Task: estimate the MS2 result for a (110)-oriented zinc-blende AlN surface (6.2 Å film) (remark: doubtful: it includes the strain energy of another functional's geometry).
Answer: γ_surf 2.49 J/m2

Q: What does DFT-PBEsol give for tetragonal ordered CuGaSe1.5S0.5 (I4/mmm)?
A: The D_calc is 6.431 g cm⁻³, the average nearest-neighbor distance ⟨dNN⟩ is 2.549 Å, the cell length a is 5.177 Å, the length of lattice vector c is 10.32 Å, the average distance between Se and its 6 nearest neighbours is 2.596 Å and the average distance between S and its 6 nearest neighbours is 2.557 Å.

Q: What does DFT-PBE give for rhombohedral ordered Ga0.5Al0.125In0.375N (R-3m)?
A: The cell volume per atom is 10.9 Å^3/atom.

Q: What does revPBE give for Mo?
A: The D(E) averaged from about 0.4 eV below to about 0.4 eV above EF is 0.653 states/eV per atom.

Q: What does rev-vdW-DF2 give for a two-dimensional crystal of rhombohedral GeBiSbTe4 (R3m) (1 layer)?
A: The calculated E_gap is 0.44 eV.
In experiments on bulk GeBiSbTe4 (trigonal, R-3m), the band gap is 0.2 eV.

Q: What does SevenNet-0 (machine-learned potential) give for cubic perovskite AlYO3 (Pm-3m)?
A: The cell volume per atom is 10.3 Å^3/atom.
Experimentally, AlYO3 (P63/mmc) has a volume of 12.34 Å³/atom (diffraction).

Task: estimate the DFT-PBE result for tetragonal RuNi (P4/mmm).
Answer: D(E) averaged from about 0.2 eV below to about 0.2 eV above EF 1.311 states/eV per atom and average Fermi velocity 3.897 10⁵ m/s

Task: estimate the CHGNet 0.3.0+D3(BJ) (machine-learned potential) result for BiSbS2I2 (Pmc21).
Answer: cell volume per atom 29.0 Å^3/atom

Task: estimate the PET-OMat-S (machine-learned potential) result for Ga2Al2BiAs3 (Fmm2).
Answer: cell volume per atom 25.8 Å^3/atom

Q: What does DFT-PBE give for the (110) facet of hawleyite (CdS) (8.4 Å film)?
A: The γ_surf is 0.35 J/m2.

Q: What does DFT-PBEsol give for a thin film exposing the (10-10) face of MoC (about 8 Å thick, with P for the outermost C)?
A: The D(E) averaged from about 0.2 eV below to about 0.2 eV above EF is 0.650 states/eV per atom.

Task: estimate the DFT-PBEsol result for the (100) surface of FeNiTlS2 (I-4m2) (3.7 Å film) (remark: not the ground state).
Answer: average nearest-neighbor distance ⟨dNN⟩ 2.315 Å, distance between the top and bottom atomic planes of the slab 2.894 Å and closest atom–atom distance 2.128 Å

Q: What does DFT-PBE give for a neutral missing Zr atom (v_Zr) in orthorhombic RuZrO4 (Cmmm) (24-atom cell) (remark: doubtful: the moment doesn't fit the electron count, so bands are partly filled on this k-mesh)?
A: The total spin magnetic moment of the cell is 0.946 μ_B and the highest spin magnetic moment among all atomic sites is 0.993 μ_B.

Q: What does DFT-PBE give for 2H-SiC (P63mc) (under +1.5% of biaxial strain in the (0001) plane)?
A: The calculated widest gap in the density of states around EF is 2.432 eV and the calculated occupied-unoccupied gap is 2.432 eV.
In the lab, unstrained SiC (2H, P63mc) shows a band gap of 3.3 eV (indirect).

Task: estimate the MS2 result for a neutral Sn interstitial in Sn3Ge2SiN8 (Pm) (28-atom cell, from the pure elements) (remark: doubtful: it includes the strain energy of another functional's geometry).
Answer: defect formation enthalpy ΔHf 2.33 eV

Q: What does r²SCAN+rVV10 give for a neutral missing Si atom (v_Si) in CsCl-type RuSi (32-atom cell)?
A: The D(E) averaged from about 0.4 eV below to about 0.4 eV above EF is 0.240 states/eV per atom.

Q: What does DFT-PBEsol give for tetragonal GeO2?
A: The cell volume per atom is 9.4 Å^3/atom.
In the lab, GeO2 (P42/mnm) shows a volume of 9.20 Å³/atom (diffraction).

Task: estimate the MACE-MPA-0 (machine-learned potential) result for orthorhombic NbZrTa2HfC5 (Imm2).
Answer: cell volume per atom 11.8 Å^3/atom

Task: estimate the DFT-PBEsol result for a substitutional N impurity at the O site (N_O) (site 3 of 5) in monoclinic Li2H2SeO5 (P21) (10% N).
Answer: total spin magnetic moment of the cell 1 μ_B and highest spin magnetic moment among all atomic sites 0.552 μ_B

Task: estimate the vdW-DF-cx result for a neutral missing Cl atom (v_Cl) (next to 2 Ni) in orthorhombic SnNiO2Cl2 (Pmm2) (24-atom cell, from the pure elements).
Answer: defect formation enthalpy ΔHf 2.76 eV

Q: What does DFT (LDA) give for monoclinic B2Nb2S7O (Cm) (remark: doubtful: it includes the strain energy of another functional's geometry)?
A: The energy of mixing ΔE_mix (reference states: BNbO4 and BNbS4, both in space group I41/amd) is 110.7 meV/atom.

Q: What does DFT-PBE give for cubic TiH2 (remark: doubtful: the average over energy may be far from the value at the Fermi level itself, and can even change the other way)?
A: The D(E) averaged from about 0.4 eV below to about 0.4 eV above EF is 0.471 states/eV per atom.

Task: estimate the PBE+D3(BJ) result for monoclinic BiSb3Se6 (Cm).
Answer: cell length a 7.022 Å, unit-cell edge length b 4.054 Å and length of lattice vector c 18.91 Å

Task: estimate the DFT-PBEsol result for triclinic Ga2In3AlAs6 (P1).
Answer: D_calc 5.235 g cm⁻³, average nearest-neighbor distance ⟨dNN⟩ 2.501 Å, cell length a 7.198 Å, unit-cell edge length b 7.200 Å, length of lattice vector c 7.202 Å and average distance between In and its 4 nearest neighbours 2.618 Å